Calculated properties

WC run on 2H delafossite silver aluminum oxide, under +1.2% shear between [11-20] and [1-100] (remark: doubtful) finished: hole mass (harmonic mean over directions) = 2.664 m_e
HSE06+D3 run on monoclinic benzene (C6H6) (space group P2_1/c, No. 14), at a pressure of 3 GPa (remark: doubtful) finished: hole mass (harmonic mean over directions) = 1.880 m_e
GGA-PBEsol run on chalcopyrite silver aluminum diselenide finished: hole mass (harmonic mean over directions) = 0.331 m_e, shear modulus (Hill average) = 18.29 GPa, Young's modulus (Hill average) = 49.97 GPa, elastic constant C11 = 80.57 GPa, elastic constant C12 = 54.72 GPa
r²SCAN run on sodium trichloride (space group R-3m, No. 166) (remark: doubtful) finished: hole mass (harmonic mean over directions) = 2.292 m_e
TASK run on KMgBiCl6 (space group P312), at 3 GPa finished: hole mass (harmonic mean over directions) = 3.115 m_e
r²SCAN run on Mg2PbCl6 (space group P-31m, No. 162) (remark: doubtful) finished: hole mass (harmonic mean over directions) = 1.208 m_e
r2SCAN+rVV10 run on CdBe3Se2Te2 (space group R3m, No. 160) finished: hole mass (harmonic mean over directions) = 0.322 m_e
GGA-PBEsol run on HfSn3S7Se (space group R3m, No. 160) finished: hole mass (harmonic mean over directions) = 0.836 m_e
r²SCAN run on Cd2As3I (space group C2/c) finished: hole mass (harmonic mean over directions) = 0.544 m_e
TPSS run on KGeP (space group R3m, No. 160) finished: hole mass (harmonic mean over directions) = 0.397 m_e
GGA-PBEsol run on CdHg3Zn3S7 (space group R3m) (remark: doubtful: the gap is so narrow that the bands may be inverted) finished: hole mass (harmonic mean over directions) = 0.157 m_e
vdW-DF-cx run on MgSn2ZnO4 (space group Imm2) (remark: doubtful) finished: hole mass (harmonic mean over directions) = 0.931 m_e
GGA-PBEsol run on CsRb2Ag3As2 (space group R-3m, No. 166) (remark: doubtful) finished: hole mass (harmonic mean over directions) = 0.576 m_e
GLLB-SC run on CH6BF4N3 (space group R3m), at 6 GPa finished: hole mass (harmonic mean over directions) = 2.799 m_e
HSE run on Cs2KHSe2O8 (space group C2/m, No. 12) (remark: doubtful) finished: hole mass (harmonic mean over directions) = 5.623 m_e
r²SCAN run on AlGaS2Te (space group Pmm2, No. 25), under +3% shear between [100] and [001] finished: hole mass (harmonic mean over directions) = 1.963 m_e, energy relative to the unstrained cell = 1.750 meV/atom, shear stress = 0.729 GPa
mBJ run on zircon-type ytterbium orthovanadate (remark: doubtful) finished: hole mass (harmonic mean over directions) = 5.334 m_e
r2SCAN+D3(BJ) run on C6Cl4S4 (space group P2_1/c, No. 14), -1.2% axial strain in the [001] direction finished: hole mass (harmonic mean over directions) = 2.963 m_e, energy relative to the unstrained cell = -0.002 meV/atom, uniaxial stress, positive in tension = -0.035 GPa
MS0 run on Pb3ZnS4 (space group Pmm2, No. 25) finished: hole mass (harmonic mean over directions) = 0.296 m_e
PBEsol+D3(BJ) run on C6H8O4 (space group P1, No. 1), at a pressure of 3 GPa (remark: doubtful: the cell's symmetry or starting geometry may have kept it from a lower structure) finished: hole mass (harmonic mean over directions) = 4.007 m_e
LAK run on Mg2Hg2BeZn3S8 (space group Pm, No. 6) finished: hole mass (harmonic mean over directions) = 0.643 m_e
r²SCAN run on LiCd2GaSe3S (space group P1, No. 1) finished: hole mass (harmonic mean over directions) = 0.484 m_e, energy relative to the Cm order with 67% unlike pairs = 22.39 meV/atom
r²SCAN run on SiN2 (space group Pa-3, No. 205), (001) plane strained biaxially by -1.2% (remark: doubtful) finished: hole mass (harmonic mean over directions) = 0.711 m_e
LDA run on InAl5P6 (space group C222, No. 21), (001) plane strained biaxially by -1.5% finished: hole mass (harmonic mean over directions) = 0.329 m_e
rVV10 run on C4H6N6O3 (space group C2/c), -1.2% biaxial strain in the (001) plane (remark: doubtful) finished: hole mass (harmonic mean over directions) = 3.780 m_e
PBEsol+D3(BJ) run on bismuth oxyselenide (space group I4/mmm, No. 139), ε = +1.5% along [100], all other strain components zero (remark: doubtful: the gap is so narrow that the bands may be inverted) finished: hole mass (harmonic mean over directions) = 0.468 m_e [experimental value: unstrained Bi2O2Se (I4/mmm): hole mass 2.41 m_e (single crystal, longitudinal, ARPES)]
r²SCAN run on ordered Sc0.6Ga0.4N (space group I-4m2, No. 119), (001) plane strained biaxially by -2.4% finished: hole mass (harmonic mean over directions) = 0.951 m_e, energy relative to the unstrained cell = 9.606 meV/atom, mean in-plane stress, positive in tension = -4.921 GPa
r2SCAN+D4 run on C10H10F6IN2P (space group C2/m), -1.5% biaxial strain in the (100) plane, other dimensions held (remark: doubtful) finished: hole mass (harmonic mean over directions) = 1.630 m_e
r²SCAN run on NaLaIn2I6 (space group R3, No. 146), -1.5% axial strain in the [0001] direction finished: hole mass (harmonic mean over directions) = 1.452 m_e, energy relative to the unstrained cell = 0.276 meV/atom, uniaxial stress, positive in tension = -0.124 GPa
AM05 run on rutile SnO2 (space group P42/mnm), +1.5% biaxial strain in the (100) plane finished: hole mass (harmonic mean over directions) = 1.604 m_e, energy relative to the unstrained cell = 4.381 meV/atom, mean in-plane stress, positive in tension = 3.926 GPa
AM05 run on Sr3GeO5 (space group P-43m, No. 215) (remark: doubtful) finished: hole mass (harmonic mean over directions) = 1.446 m_e
rVV10 run on C12H24N2S2 (space group P-1, No. 2), at a pressure of 3 GPa (remark: doubtful) finished: hole mass (harmonic mean over directions) = 5.325 m_e